DFT results

We ran PBE+D3(BJ) on NbMoS4 [Pmma] and found that its volume is 17.9 Å³ per atom.

We ran RPBE on the (100) surface of Hf3TiNb2N6 [C2/m] (20.0 Å film) and found that its calculated band gap is 0.00 eV.

When Bi2TaSbO8 [Cm] is calculated with SevenNet-0+D3(BJ) (machine-learned potential), the energy of formation is -1.90 eV per atom.

We ran HSE06@PBE on lithium disilicate [Ccc2] and found that its calculated widest gap near the Fermi level is 7.228 eV and its calculated gap between filled and empty levels is 7.228 eV.

When a sheet of MoSeS [C2/m] (2 layers) is calculated with r²SCAN+D3(BJ), the ionization potential is 5.44 eV.

We ran DFT-PBEsol on neutral F at an interstitial site in CuAu-ordered InGaSb2 [P-4m2] (32-atom supercell, elemental reference states) and found that its defect formation energy is -2.00 eV.

We ran DFT-r2SCAN on a N-on-O substitution (next to 4 Ge) in SnGeO2 [P4/nmm] (1-in-16 replacement) (remark: doubtful: it includes the strain energy of another functional's geometry) and found that its substitution energy is 3.21 eV.

We ran PET-OMat-S (machine-learned potential) on the (001) surface of NiCu4 [C2/m] (5.4 Å film) and found that its surface energy is 1.68 J/m².

When Ta3Ge2Si4 [C222] is calculated with optB88-vdW, the energy of formation is -0.24 eV per atom.

We ran PBE+D4 on a (0001)-oriented surface of GaAlO3 (gallium aluminum oxide) [R-3] (thickness t = 17.9 Å) and found that its ionization potential is 6.73 eV.

We ran DFT-PBEsol on HZO [P2_1/c] and found that its calculated widest gap near the Fermi level is 3.676 eV and its calculated gap between filled and empty levels is 3.676 eV.

We ran PBE+D3(BJ) on lanthanum lutetium oxide [P3m1] (remark: doubtful: it includes the strain energy of another functional's geometry) and found that its energy of formation is -3.53 eV per atom.

We ran DFT-r2SCAN on an Al-on-Si substitution (next to 3 Nb, 9 Si and 2 Ta) in Ta2NbSi6 (tantalum niobium silicide) [C222] (doped with 4.17% aluminum) and found that its density of states within about 0.4 eV of the Fermi level is 0.286 states/eV per atom.

We ran DFT-PBE on ZrWO4 (zirconium tungsten oxide) [Pc] and found that its density of states within about 0.4 eV of the Fermi level is 0.377 states/eV per atom.

We ran PBE+D3(BJ) on a free-standing 2D crystal of Bi2Sb2Se3Te3 [Cm] (2-layer slab) (remark: doubtful) and found that its electron affinity is 5.13 eV.

In the lab, SiO2 (amorphous) shows an ionisation energy of 9.4 eV. When a (110)-oriented surface of orthorhombic tridymite (silica) [C222_1] (thickness t = 13.1 Å) is calculated with DFT-PBE, the ionization potential is 6.47 eV.

In experiments on undoped HfO2 (amorphous), the band gap is 5.7 eV (electron energy loss spectroscopy). When a neutral O monovacancy in anatase hafnium oxide [I4_1/amd] (30-atom simulation cell) is calculated with DFT-PBEsol, the calculated widest gap near the Fermi level is 2.961 eV and the calculated gap between filled and empty levels is 1.265 eV.

When a Cl-on-Se substitution (site 2 of 2) in Pt3S2Se4 [P-3m1] (1-in-16 replacement) is calculated with PBE+D3(BJ), the lattice constant a is 3.701 Å, the lattice constant c is 14.44 Å, the mean distance from the doped site to its 3 nearest neighbours is 2.547 Å and the change in volume per atom is 0.543 %.

We ran PET-OMat-S (machine-learned potential) on Pt substituting for Cu in AlCu [R-3m] (1 in 16) and found that its substitution energy is -1.49 eV.

We ran DFT-PBEsol on ZrGeO4 [I41/a] and found that its energy of formation is -2.69 eV per atom.

When a neutral N-on-C antisite defect in HfZr3CN3 [Amm2] (32-atom simulation cell) is calculated with DFT-PBEsol, the density of states within about 0.4 eV of the Fermi level is 0.283 states/eV per atom.

Experimentally, Fe3Pd (Pm-3m) has a volume of 13.91 Å³/atom (diffraction). When L12 Fe3Pd [Pm-3m] is calculated with MEAM (force field), the volume is 12.7 Å³ per atom.

We ran optB88-vdW on a C-on-N substitution (site 5 of 5) in InGa2Al2N5 (indium gallium aluminum nitride) [Cm] (doped with 10% carbon) (remark: doubtful: the moment doesn't fit the electron count, so bands are partly filled on this k-mesh) and found that its calculated widest gap near the Fermi level is 1.442 eV and its calculated gap between filled and empty levels is 0.000 eV.

When a Co-on-Ni substitution in marcasite-type nickel diarsenide (1-in-8 replacement) is calculated with DFT-PBE (remark: doubtful: it includes the strain energy of another functional's geometry), the substitution energy is -0.12 eV.

When a (001)-oriented surface of beta-manganese monoboride (thickness t = 6.2 Å) is calculated with DFT-PBE, the density of states within about 0.2 eV of the Fermi level is 0.730 states/eV per atom, the spin polarisation near the Fermi level is 22.38 % and the largest spin moment on one atom is 2.520 μB.

When a W-on-Zr substitution in ZrHfCN [R3m] (doped with 14.3% tungsten) is calculated with DFT-PBE, the density of states within about 0.4 eV of the Fermi level is 0.244 states/eV per atom.

We ran DFT-PBE on Cs2Li2BrCl3 [P-4m2] (remark: doubtful) and found that its hole mass (harmonic mean over directions) is 1.040 m_e.

We ran DFT-PBEsol on the (100) surface of TiCoNiSi2 [I-4m2] (5.4 Å film) and found that its work function is 4.66 eV.

We ran DFT-PBE on a (001)-cut slab of sodium thiophosphate (thickness ≈ 14 Å, indices referred to the ordered cell, O substituted for the outermost S) and found that its ionization potential is 4.85 eV.

When a neutral Al monovacancy in Ga2AlAs3 (gallium aluminum arsenide) [P3m1] (24-atom simulation cell) is calculated with DFT-PBE, the mean outward shift of the defect site's first shell of neighbours is -0.161 Å and the largest shift of a host atom is 0.249 Å.

We ran rev-vdW-DF2 on a (11-20)-oriented surface of intermetallic InAlBi2 [R-3m] (thickness t = 8.5 Å) and found that its work function is 4.36 eV.

We ran DFT-PBE on the (11-20) surface of Mg2SSe [R3m] (18.2 Å film) (remark: doubtful: it includes the strain energy of another functional's geometry) and found that its surface energy is 0.52 J/m².